DFT results

Task: estimate the MACE-MPA-0 (machine-learned potential) result for BaSnZr2O6 (space group Cmcm).
Answer: volume 15 Å³/atom

Task: estimate the GGA-PBEsol result for ordered Mg0.5Zn0.5O (space group #156).
Answer: electron effective mass 0.26 m_e

Task: estimate the r²SCAN result for In4 O8 Si1 (space group #12) (P = 1.5 GPa).
Answer: electron effective mass 0.25 m_e

Q: What does GGA-PBE give for ordered Ga0.75Al0.25N (space group #38) (-1% [010] uniaxial strain)?
A: The electron effective mass is 0.21 m_e.

In experiments on unstrained VO2 (P42/mnm), the volume is 9.77 Å³/atom (diffraction).
Task: estimate the GGA-PBEsol result for rutile VO2 (space group P42/mnm) (+1% uniaxial strain along [001]).
Answer: volume 10 Å³/atom

In experiments on Al1 Ga1 O3 (alloy, R-3c), the band gap is 6.45 eV (film, XPS energy-loss onset).
Task: estimate the HSE06@PBE result for Al1 Ga1 O3 (space group #161) (-2% [0001] uniaxial strain).
Answer: calculated smallest direct gap 5.380 eV

Task: estimate the GGA-PBEsol result for Mg2Cd2S3Se (space group P3m1).
Answer: formation energy -1.0 eV/atom

Task: estimate the GGA-PBEsol result for ordered Nb0.5Ta0.5Mo (space group #225) (-3% (001) biaxial strain, out-of-plane dimension fixed).
Answer: density of states within about 0.2 eV of the Fermi level 0.547 states/eV per atom, energy relative to the unstrained cell 57.39 meV/atom and mean in-plane stress, positive in tension -19.57 GPa

Experiment gives Cu3N (cubic anti-ReO3, Pm-3m) a highest zone-centre phonon of 629.1 cm⁻¹ (film, FTIR reflectivity and transmissivity).
Task: estimate the GGA-PBEsol result for anti-ReO3 copper nitride (-2.4% [001] uniaxial strain) (remark: without LO-TO splitting).
Answer: highest zone-center phonon 779 cm-1

Q: What does LDA give for BST50 (space group #123) (+3.6% (110) biaxial strain, out-of-plane dimension fixed)?
A: The electron effective mass is 0.59 m_e.

Task: estimate the HSEsol result for an atomically thin sheet of Mo1 S1 Se1 (remark: doubtful).
Answer: electron affinity 4.4 eV

Q: What does PBE+D3(BJ) give for ordered AlSe0.5S0.5 (space group #160) (P = 6 GPa)?
A: The volume is 20 Å³/atom.